{"compound": "ZnPtHfMg", "space_group": "F-43m", "method": "MACE-MPA-0 (machine-learned potential)", "volume [Å³/atom]": 17}
{"compound": "ZnCs2F5", "space_group": "P4/mmm", "method": "r2SCAN", "volume [Å³/atom]": 21}
{"compound": "CuNi5B6", "space_group": "Cm", "method": "PET-OMat-S (machine-learned potential)", "volume [Å³/atom]": 9}
{"compound": "Zn4SSe2Te", "space_group": "Pmm2", "method": "PBEsol", "volume [Å³/atom]": 23}
{"compound": "Cd4BeMgSe2Te4", "space_group": "C2", "method": "PBEsol", "volume [Å³/atom]": 29}
{"compound": "CdBeSeTe", "space_group": "Pmm2", "system": "uniaxial [001] strain of +1%", "method": "PET-OMAD-S (machine-learned potential)", "volume [Å³/atom]": 25}
{"compound": "AlB2", "space_group": "P6/mmm", "method": "HISS", "volume [Å³/atom]": 8}
{"compound": "gray antimony (Sb)", "method": "r2SCAN-L", "volume [Å³/atom]": 32, "experiment": "volume 30.21 Å³/atom (299 K, diffraction)"}
{"compound": "In2MgSe4", "space_group": "I-42m", "method": "r2SCAN", "volume [Å³/atom]": 29}
{"compound": "ZnNiRuY2", "space_group": "Imm2", "system": "biaxial ε∥ = +1%, (001) plane", "method": "r2SCAN", "volume [Å³/atom]": 19}
{"compound": "2H-NbS2", "method": "BEEF-vdW", "volume [Å³/atom]": 21}
{"compound": "NiAuSn", "space_group": "I4/mmm", "system": "-0.75% uniaxial strain along [100]", "method": "HSE06", "volume [Å³/atom]": 17}
{"compound": "SiC", "space_group": "P42/mnm", "method": "r2SCAN", "volume [Å³/atom]": 11, "experiment": "SiC (R3m): volume 10.33 Å³/atom (diffraction)"}
{"compound": "Ag3VO4", "space_group": "Imm2", "method": "PBEsol", "volume [Å³/atom]": 14, "experiment": "Ag3VO4 (C2/c): volume 14.58 Å³/atom (100 K, diffraction)"}
{"compound": "Mo4W5", "space_group": "I4/mmm", "system": "biaxial ε∥ = -2%, (100) plane", "method": "HSE06", "volume [Å³/atom]": 15}
{"compound": "rock-salt ZnS", "space_group": "Fm-3m", "method": "r2SCAN-L", "volume [Å³/atom]": 16, "experiment": "ZnS (16-layer polytype, P63mc): volume 19.78 Å³/atom (diffraction)"}
{"compound": "PtSnZr2Se8", "space_group": "P3m1", "system": "biaxial ε∥ = +2%, (0001) plane", "method": "rVV10", "volume [Å³/atom]": 26}
{"compound": "Pb4Ta2O9", "space_group": "P63/m", "method": "PBEsol", "volume [Å³/atom]": 16}
{"compound": "RbScF2BrCl", "space_group": "I4/mmm", "method": "r2SCAN+D3(BJ)", "volume [Å³/atom]": 24}
{"compound": "FeGe", "space_group": "Pm-3m", "method": "vdW-DF2", "volume [Å³/atom]": 13, "experiment": "FeGe (P213): volume 12.89 Å³/atom (diffraction)"}
{"compound": "face-centered tetragonal In", "method": "PBEsol", "volume [Å³/atom]": 26, "experiment": "volume 25.49 Å³/atom (diffraction)"}
{"compound": "CuAgF6", "space_group": "R-3", "method": "HISS", "volume [Å³/atom]": 13}
{"compound": "TiAl2CaO6", "space_group": "R-3", "method": "rigid-ion Morse (force field)", "volume [Å³/atom]": 12}
{"compound": "GaAlAsSb", "space_group": "Pmm2", "method": "OFR2", "volume [Å³/atom]": 26}
{"compound": "Cd2Ba", "space_group": "Fd-3m", "method": "SevenNet-0 (machine-learned potential)", "volume [Å³/atom]": 32}
{"compound": "Cu3Rh2IrMg6", "space_group": "C2/m", "method": "rMS-RPBEl", "volume [Å³/atom]": 15}
{"compound": "BaCaHgF6", "space_group": "Imm2", "method": "PBEsol", "volume [Å³/atom]": 15}
{"compound": "paramontroseite VO2", "method": "SevenNet-0 (machine-learned potential)", "remark": "doubtful: it relaxed to a cell whose proportions differ from the given one's by over 8%", "volume [Å³/atom]": 11, "experiment": "volume 11.21 Å³/atom (diffraction)"}
{"compound": "Mg3PBrI2", "space_group": "Pm", "method": "MACE-MPA-0+D3(BJ) (machine-learned potential)", "volume [Å³/atom]": 31}
{"compound": "Zn2SbTe", "space_group": "Amm2", "method": "OFR2", "volume [Å³/atom]": 23}
{"compound": "ZnK2GeCl6", "space_group": "R3", "system": "biaxial ε∥ = +1.5%, (10-10) plane", "method": "B3LYP", "volume [Å³/atom]": 36}
{"compound": "InSb", "system": "uniaxial [110] strain of +2.4%", "method": "PBEsol", "volume [Å³/atom]": 35, "experiment": "unstrained InSb (F-43m): volume 34.12 Å³/atom (diffraction)"}